Simulation summary

| compound | symmetry | case | functional | remark | result | measured |
|---|---|---|---|---|---|---|
| rhombohedral Al₄C₃ | - | - | HSE06 hybrid DFT | - | calculated lowest direct bandgap 2.90 eV; ρ_calc 2.99 g/cm^3; energy above the lowest-energy combination of other phases -177 meV per atom | density = 2.99 g/cm³ (hexagonal) |
| BeTa₂SiO₈ | I4̄m2 | temperature: 300 | Boltzmann equation in the hybrid HSE06 | - | HSE06-BTE ⟨κl⟩ at 300 K 14.95 W/(m·K); lowest principal lattice thermal conductivity κ_lat at T = 300 K with the HSE06 hybrid functional 13.7 W/(m·K); κL,max/κL,min at 300 K (HSE06, BTE) 1.14; HSE06 mean relative line width of the phonon modes at 300 K from the Peierls-Boltzmann equation 1.30 %; proportion of lattice thermal conductivity due to interband phonon tunnelling at 300 K (Boltzmann transport, HSE06) 2.62 % | - |
| 3R-WS₂ | - | - | r2SCAN+rVV10 | - | phononic thermal conductivity κph parallel to the crystallographic a axis at 300 K from the BTE at the r2SCAN level 197.72 W/(m·K); κL along b at 300 K (r2SCAN, phonon BTE) 197.72 W/(m·K); κL along c at 300 K (r2SCAN-BTE) 2.68 W/(m·K); phonon mean-free-path at a normalised accumulated thermal conductivity of 0.5 at 300 K (Peierls–Boltzmann equation, r²SCAN) 337.8 nm; direction-averaged phonon thermal conductivity of the isotopically pure crystal at 300 K from the Boltzmann transport equation with r2SCAN 179.95 W/(m·K); four-phonon scattering rate of heat-carrying phonons normalized to their total rate at 300 K (Boltzmann equation, r2SCAN functional) 5.0 % | WS2 (P63/mmc): thermal conductivity = 124 W/(m K) (in the basal plane, 295 K), thermal conductivity = 1.7 W/(m K) (along c, 295 K) |
| AlZr4S8 | F-43m | - | r2SCAN+rVV10, for the best-conducting or the mean polarisation | - | energy of the lowest-lying plasmon mode for the most conducting or the mean polarization 1.31 eV | - |
| Be₄GeTe₅ | P3m1 | - | r2SCAN+rVV10 | - | B0 55 GPa | - |
| YCu2Zn | P63/mmc | (10-16) surface | r2SCAN meta-GGA | - | surface energy γ 1.35 J/m² | - |
| SnO(SeO3) | Pc | - | r2SCAN+rVV10 | - | formation energy per atom -1.21 eV per atom | - |
| Ni₂SnAs | Pmmn | spin-orbit: if heavy | the Boltzmann equation for a metal (on r2SCAN's electron-phonon coupling, with PBEsol's spin-orbit correction) | - | phonon-limited electrical resistivity at 300 K 21.24 μΩ·cm; minimum over directions of the phonon-limited resistivity ρ at 300 K (r2SCAN, with SOC correction if any) 16.09 μΩ·cm; resistivity anisotropy ρ_max/ρ_min (r2SCAN, with any spin-orbit correction) 1.72; electron λ_mfp (300 K, r2SCAN, any SOC correction applied) 5.5 nm; Drude relaxation time at 300 K (r2SCAN, with any spin-orbit correction) 7.4 fs; r2SCAN square-wire resistivity ρ (w = 8 nm, T = 300 K, any SOC correction included) 25.6 μΩ·cm | - |
| Pt₂HfAl | P6₃/mmc | - | r2SCAN meta-GGA | - | formation energy per atom -1.25 eV per atom | - |
| LaSc(BO₃)₂ | R3̄ | - | HSE06 hybrid DFT | - | calculated bandgap energy 6.66 eV | - |
| CaCdZnSb2 | P3m1 | temperature: 300, bands: hse06, carriers: electrons, doping: 19 | perturbation theory (r2SCAN) | - | high-frequency dielectric constant used as input to AMSET 14.2 | - |
| Li₇MgTe₂ | R3m | - | r2SCAN+rVV10 | - | second-largest principal plasma energy ħω_p as a fraction of the largest 1; solar absorptivity of a planar surface 57 %; visible light transmission (VLT) at 10 nm film thickness 59 %; plasmonic quality factor −ε1/ε2 at 633 nm 0.00; reflectivity at 633 nm 32 %; absolute reflectance anisotropy between polarizations at 633 nm 7 points | - |
| zinc-blende GaSb | F-43m | - | r2SCAN+rVV10 | - | atomic volume 28.5 A^3/atom | - |
| Fe₃Ge | Fm3̄m | - | r2SCAN meta-GGA | - | largest site-resolved magnetic moment 2.71 μB; magnetization 1.76 T; spin polarization ratio at the Fermi energy (absolute value) 47 %; ferromagnetic stabilization energy relative to the lowest competing magnetic order 96 meV per magnetic atom | saturation moment per atom = 1.323 μB (saturation magnetisation); Fe3Ge (Pm-3m): ordered moment = 2.2 μB (for Fe, magnetization and Mossbauer spectroscopy) |
| InRhS₃ | R3c | - | r2SCAN+rVV10 | - | formation energy per atom -0.62 eV per atom | - |
| Ba₃Ca₂Ge₂N₆ | C2/m | - | r2SCAN with the gap of HSE06, with independent particles | - | k_film(193 nm) 1.22; film n at 193 nm 2.28 | - |
| YAu₂ | I4/mmm | - | r2SCAN meta-GGA | - | vF (rms) 7.50 10⁵ m/s; ħω_p,a 4.82 eV; ħω_p,b 4.82 eV; ħω_p,c 5.14 eV | - |
| MgAl | Pmma | - | r2SCAN meta-GGA | - | magnetization M 0.00 Bohr magnetons per atom | - |
| Cs₃BiTe₃ | P2₁3 | temperature: 300 | r2SCAN+rVV10 | - | κL along c at 300 K (r2SCAN-BTE) 0.18 W/(m·K) | - |
| Mn₂GeAs₃ | Imm2 | - | r2SCAN, at 300 K with vibrations | - | equilibrium volume at 300 K (r2SCAN + phonons) 23.42 A^3/atom | - |
| Ti₂Fe₄GaAs | P4/mmm | temperature: 300 | Boltzmann equation in r2SCAN | - | orientationally averaged κ_lat at 300 K from r2SCAN 33.3 W/(m·K); κ_lat along the lowest-conductivity axis (T = 300 K, BTE, r²SCAN) 31.83 W/(m·K); ratio of κL in the most conductive direction to that in the least conductive at 300 K (Boltzmann transport, r²SCAN) 1.07; mean relative spectral width of the phonon modes at 300 K from Boltzmann transport theory at the r²SCAN level 0.22 %; wave-like tunneling fraction of the lattice thermal conductivity at 300 K from the Boltzmann transport equation with r2SCAN 0.56 % | - |
| Sc₂RuAl | P4/mmm | - | SCAN | - | formation energy per atom -0.66 eV per atom | - |
| Ba3TeO6 | P-1 | - | an optimally tuned hybrid (PBE-based) | - | tuned amount of Fock exchange in the short range 24.7 %; WF spread Ω for the orbital used to tune the hybrid 1.70 Å² | - |
| Ba₆CeO₈ | Fm3̄m | temperature: 300 | Boltzmann equation in r2SCAN | - | average κL at 300 K (BTE, r2SCAN) 1.72 W/(m·K); κ_lat along the lowest-conductivity axis (T = 300 K, BTE, r²SCAN) 1.72 W/(m·K); ratio of κL in the most conductive direction to that in the least conductive at 300 K (Boltzmann transport, r²SCAN) 1.00; r2SCAN average phonon linewidth-to-frequency ratio at 300 K 6.9 %; relative coherence contribution to the lattice thermal conductivity at 300 K (r2SCAN) 21 % | - |
| Ti₂OTe₂ | I4/mmm | - | r2SCAN+D4 | - | largest site-resolved magnetic moment 0.49 μB; magnetization 0.00 T; ferromagnetic stabilization energy relative to the lowest competing magnetic order -24 meV per magnetic atom | - |
| Ta₄MoReN₄ | P4/mmm | - | r2SCAN meta-GGA | - | modulus of elasticity in shear 203 GPa; tensile modulus 509 GPa | - |
| CaGaC₃ | R3̄m | - | r2SCAN meta-GGA | - | ρ_calc 3.49 g/cm^3; energy above the lowest-energy combination of other phases -36 meV per atom; cohesive energy of the solid 5.84 eV per atom; total DOS at the Fermi energy 0.19 per eV per atom | - |
| ZnInON | Pca2₁ | - | r2SCAN meta-GGA | - | magnetization M 0.00 Bohr magnetons per atom | - |
| Y₃Ni₂Be₂Si₄ | Immm | spin-orbit: if heavy | anisotropic Eliashberg theory in r2SCAN | - | anisotropic Eliashberg Tc with the r2SCAN functional (incl. SOC correction, if any) 0.0 K | - |
| ordered Mg₀.₇₅Cd₀.₂₅Te | P4̄3m | - | PBEsol, with the gap widened to HSE06's | - | electronic part of the relative permittivity after widening the bandgap to that of HSE06 5.4; static relative permittivity εr with the bandgap opened to match HSE06 7.9 | - |
| PaGeTe | I4/mmm | - | r2SCAN+rVV10 | the magnetic order is undecided | magnetization M 0.10 Bohr magnetons per atom | - |
| NaPrGeTeS2 | P3m1 | - | r2SCAN+rVV10 | - | modulus of elasticity in shear 23 GPa; tensile modulus 59 GPa | - |